r²SCAN gives Sb [I4/mmm] a volume of 27.9 Å³/atom. In experiments on Sb (R-3m), the volume is 30.20 Å³/atom (diffraction).
HSE gives trigonal Cd5ZnS4Te2 [P3m1] a volume of 27.6 Å³/atom.
HSE gives tetragonal Ta2Al [I4/mmm] a volume of 17.3 Å³/atom.
optB88-vdW gives tetragonal SrAuCuSi2 [I-4m2] (+1.6% uniaxial strain parallel to [001]) a volume of 19.1 Å³/atom.
HSE gives Mg3Pt2ZnSi2 [P3m1] a volume of 16.3 Å³/atom.
HSE predicts that tetragonal Ba2RuRhGe2 [P-4m2] (-1% uniaxial strain parallel to [100]) has a volume of 29.1 Å³/atom.
MACE-MPA-0 (machine-learned potential) predicts that triclinic Ta3NbN4O4 [P1] has a volume of 10.9 Å³/atom.
r2SCAN+rVV10 gives r-BN [R3m] a volume of 8.7 Å³/atom. Experimentally, BN (F-43m) has a volume of 5.91 Å³/atom (diffraction).